Computed values

Bi5SbTe9 (Cm), sheet, 2 layers; PBE+D3(BJ); cleavage energy 0.45 J/m²
NaLiNb2O6 (R3, no. 146), N substituting for O (4-fold site), 1 out of 24; PBEsol; net spin magnetisation per cell 1 Bohr magnetons; maximum spin magnetic moment on a single atom 0.532 Bohr magnetons
(10-10)-oriented NaSnSb surface (P63mc, no. 186), 3.7 Å thin film; rSCAN; ionisation energy 4.76 eV
(110)-oriented chalcopyrite AgInS2 surface, 4.1 Å thin film; PBEsol; CBM depth below vacuum 4.07 eV
ZrTiN2 (P-6m2); PBEsol (remark: doubtful); Fermi-surface average of v_F 4.463 10⁵ m/s
B2 ScRu (Pm-3m); PET-OMat-S (machine-learned potential); atomic volume 16.6 Å³ per atom; vs observed: volume = 16.43 Å³/atom (diffraction)
Sr2HfZrO6 (I4/m, no. 87); PBE (remark: doubtful: it includes the strain energy of another functional's geometry); ΔE_f -3.33 eV atom⁻¹
MnNiP (P-62m, no. 189), As substituting for P (next to 6 Mn and 3 Ni), 1 out of 9; r²SCAN; density of electronic states g(E) within roughly 0.4 eV on either side of the Fermi level 0.471 states/eV per atom; spin polarization P close to the Fermi level 0.12 %; net spin magnetisation per cell 32.58 Bohr magnetons; maximum spin magnetic moment on a single atom 3.537 Bohr magnetons
9R Li (R-3m), Y substituting for Li (site 1 of 2), 1 in 48; PBE; substitutional energy 0.93 eV
TiIrSi2 (P21/m, no. 11), neutral Ti-on-Ir antisite defect, calculated in a cell of 32 atoms; PBEsol; density of electronic states g(E) within roughly 0.4 eV on either side of the Fermi level 0.564 states/eV per atom
rosiaite (PbSb2O6), (11-20) surface, 10.8 Å thin film; PBE; CBM depth below vacuum 4.89 eV
(001)-oriented FeTi2S4 surface (C2/m, no. 12), 10.1 Å thin film; AM05 (remark: doubtful: it includes the strain energy of another functional's geometry); surface energy γ 1.64 J/m²